* Au2 Cd1 Pr1 (Fm$\bar{3}$m): DFT (PBEsol) (remark: not the ground state) magnetic moment per atom 0.58 Bohr magnetons per atom
* Li3W4O12 (Im-3m): DFT-LDA N(E) within ~0.4 eV of E$_F$ 0.167 states/eV per atom
* β-germanium(IV) nitride (P6$_3$/m), initial symmetry P63/m: DFT (PBE) (remark: doubtful: it includes the strain energy of another functional's geometry) E$_f$ 0.04 eV atom⁻¹ [observed: Ge3N4 (phase not stated): formation enthalpy -15.1 kcal/mol, or -0.0935 eV/atom (298 K)]
* R8 germanium: GFN1-xTB (tight binding) N(E) within ~0.2 eV of E$_F$ 0.094 states/eV per atom, isotropic shear modulus μ (Hill approximation) 34.33 GPa, Hill-averaged Young's modulus 86.44 GPa, ΔE (vs. P43212 phase) -3.91 meV atom⁻¹, ν$_H$ 0.259, estimated Vickers hardness (empirical correlation) 5.183 GPa [observed: Ge (Fd-3m): shear modulus 54.5 GPa (isotropic aggregate from single-crystal data), Young's modulus 133 GPa (single crystal, 298 K, whisker, along its axis), microindentation hardness 7.644 GPa; Ge (diamond, Fd-3m): Poisson's ratio 0.26 (300 K)]
* nickel (Ni) (Fm$\bar{3}$m): DFT (r2SCAN) V/N 10.5 Å^3/atom [observed: volume 10.94 Å³/atom (293 K, diffraction)]
* WN (P-6m2), on the lattice of NbN: DFT-LDA N(E) within ~0.2 eV of E$_F$ 0.503 states/eV per atom, mean magnitude of the group velocity on the Fermi surface 7.001 10⁵ m/s
* Au1 La1 (Cmcm), pressurized to 0.5 GPa: DFT (PBEsol) cell length a 3.929 Å, b 11.33 Å, lattice constant c 4.742 Å, ρ$_{calc}$ 10.57 g/cc, avg. NN distance r$_{NN}$ 3.098 Å, minimum first-shell distance around Au 3.064 Å [observed: Au1 La1 (Cmcm): a = 3.95, b = 11.2, c = 4.78 Å (on the paper's own axes)]
* HgSiN2 (P3m1): DFT (PBE) V/N 12.7 Å^3/atom
* Fe4 La7 Ni12 (I$\bar{4}$2m): DFT (PBE) E$_f$ -0.22 eV atom⁻¹
* mercurous oxide (Hg$_2$O) (Pn$\bar{3}$m), lattice parameters set to Ag$_2$O values: MACE-MPA-0 (machine-learned potential) (remark: without LO-TO splitting) highest phonon wavenumber at q = 0 (without LO–TO splitting) 502 cm^-1
* WCo3PtPd3 (P-4m2), on the lattice of WCo3PtNi3: DFT (PBEsol) magnetic moment per atom 0.33 Bohr magnetons per atom
* beta-Fe$_2$PO$_5$ (I4$_1$/amd), under biaxial strain of +1% in the (001) plane: MACE-MPA-0 (machine-learned potential) V/N 11.8 Å^3/atom [observed: unstrained Fe2PO5 (I41/amd): volume 11.13 Å³/atom (17 K, diffraction)]
* Zr3N2O3 (Cmc21), -2.25% biaxial strain in the (001) plane: PET-OMAD-S+D3(BJ) (machine-learned potential) V/N 13.5 Å^3/atom
* FeO (Fm-3m): DFT-LDA (remark: doubtful: it includes the strain energy of another functional's geometry) E$_f$ -1.01 eV atom⁻¹ [observed: formation enthalpy -272 kJ/mol (wüstite, 298.15 K, actual composition about Fe0.95O)]
* indium monoselenide (InSe) (F$\bar{4}$3m): WC N(E) within ~0.2 eV of E$_F$ 0.593 states/eV per atom, mean magnitude of the group velocity on the Fermi surface 4.810 10⁵ m/s
* CdZn5O6 (P-4m2): DFT (PBE) V/N 13.1 Å^3/atom
* GaAlN2 (P3m1), -2.4% biaxial strain in the (11-20) plane: DFT (r2SCAN) static dielectric constant 8.7
* wurtzite gallium(III) arsenide, ε_[0001] = +3.6%, uniaxial: AM05 strain energy E$_s$ 12.44 meV atom⁻¹, uniaxial stress (tension positive) 4.532 GPa
* In2 N7 Sc5 (C2/m), ordering with C2/m symmetry, 38% of pairs unlike: DFT (PBE) (remark: doubtful) average electronic part of the relative permittivity 9.612
* B2 TiZn (Pm-3m), -1.6% biaxial strain in the (001) plane: PET-MAD-S 1.6 (machine-learned potential) V/N 15.3 Å^3/atom
* ordered AlSb$_{0.25}$As$_{0.75}$ (Pmm2): DFT (PBEsol) E$_f$ -0.34 eV atom⁻¹
* MgAuSn (F-43m), on the lattice of MgCuSn: PBE+D3(BJ) elastic stiffness c44 43.39 GPa, ν$_H$ 0.370, polycrystalline longitudinal elastic wave velocity v$_l$ 4.383 km/s, transverse sound velocity v$_t$ of the polycrystalline aggregate 1.990 km/s, elastic-constant Debye temperature T$_D$ 246.4 K
* Al5 Ta3 (Pmmm): optB86b-vdW N(E) within ~0.2 eV of E$_F$ 0.506 states/eV per atom
* ordered AlAs$_{0.5}$Sb$_{0.5}$ (P3m1), lattice parameters set to Ga$_2$AsSb values: r²SCANh computed minimum vertical band gap 1.518 eV
* Sc2O3 (R-3c), -2% uniaxial strain along [1-100]: PET-OMat-S (machine-learned potential) V/N 11.9 Å^3/atom [observed: unstrained Sc2O3 (Ia-3): volume 11.80 Å³/atom (diffraction)]
* GeVCSn (P-4m2), on the lattice of GeSiCSn: DFT (PBE) magnetic moment per atom 0.09 Bohr magnetons per atom
* ZrTe2, sheet, +0.5% uniaxial strain along a shortest lattice vector: MS2 N(E) within ~0.2 eV of E$_F$ 0.271 states/eV per atom
* ordered W$_{0.5}$Mo$_{0.5}$PI (P$\bar{6}$m2), pressurized to 4 GPa: DFT-LDA computed E$_g$ 0.00 eV
* chromium sulfur bromide (CrSBr) (Pmmn): DFT-LDA maximum local spin moment 2.790 μ_B [observed: ordered moment 3.09 μB (orthorhombic FeOCl-type, for Cr, 1.8 K, neutron powder diffraction)]
* Ag1 Li2 Mn1 O3 (P4$_2$/mnm): PBE+U V/N 11.3 Å^3/atom
* hexagonal InGaO$_3$: DFT (PBEsol) static dielectric constant 12.6
* K2NaAsCl6 (Fm-3m), at 4 GPa: r²SCAN+D3(BJ) reciprocal of the direction-averaged inverse hole effective mass 1.987 m_e